| formula | space group | system | experiment | functional | result |
|---|---|---|---|---|---|
| triclinic BiZrO4 | P-1, triclinic | (01-1) surface plane | - | r2SCAN | surface formation energy 0.7 J m-2 |
| Gd2Ni2Pb | Cmmm | - | - | r2SCAN | magnetic moment 0.0 Bohr magnetons per atom |
| D024 HfPd3 | P63/mmc | - | - | r2SCAN | mass density 13.10 g/cm³; energy above the lowest-energy combination of other phases -121 meV/atom; cohesive energy 5.55 eV/atom; DOS(EF) 0.15 per eV per atom |
| L12 NbRu3 | - | (221) surface plane | - | r2SCAN | surface formation energy 2.7 J m-2 |
| tetragonal Sc2GeP | I4_1/amd, tetragonal | - | - | Meep, on r2SCAN | wire-grid PER at 193 nm 19.5 dB; wire grid polarizer transmission (193 nm) 27 % |
| orthorhombic Sr2Pb2CuFeO6 | Pnc2, orthorhombic | - | volume = 15.34 Å³/atom (diffraction) | r2SCAN+U | cell volume per atom 16 Å3/atom |
| hexagonal V3C | P6_322, hexagonal | (20-21) surface plane | - | r2SCAN | electron work function 3.7 eV |
| Zn2SiO4-III | - | - | - | Meep, on r2SCAN with the gap of HSE06 | efficiency η of a metalens zone (λ = 532 nm) 12.8 % |
| orthorhombic In4Te3 | Pnnm, orthorhombic | - | - | r2SCAN | max. principal κL (300 K, BTE, r2SCAN) 0.88 W/m-K |
| monoclinic Zn3In2Te6 | C2, monoclinic | temperature: 900, bands: hse06, carriers: holes, doping: 19 | - | phonons at Γ and the response to a field (r2SCAN+rVV10) | εs (AMSET input) 11.5; effective phonon energy for polar optical scattering 20 meV |
| tetragonal AgCuCdSiTe4 | I-4, tetragonal | - | - | HSE06 | calculated energy gap 1.2 eV |
| rhombohedral WS2 | R3m, rhombohedral | - | WS2 (P63/mmc): formation enthalpy = -62 kcal/mol (298 K) | HSE06+D3 | formation energy from the elements -0.9 eV/atom |
| Ta5W | C2/m | (40-1) surface | - | r2SCAN+rVV10 | surface formation energy 3.2 J m-2 |
| D022-TiGa3 | - | (110) surface plane | - | r2SCAN | electron work function 4.2 eV |
| cubic BaZrO3 | Pm-3m, cubic | - | formation enthalpy = -1780 kJ/mol (298 K, Barin's thermochemical tables) | r2SCAN+rVV10 | formation energy from the elements -3.7 eV/atom |
| rhombohedral CaCN2 | R-3m, rhombohedral | - | - | r2SCANh | ion-clamped dielectric constant 3.11; lowest zone-center optical phonon frequency 250 cm-1; wavenumber of the highest vibrational mode at the Brillouin zone center with TO–LO splitting 2249 cm-1 |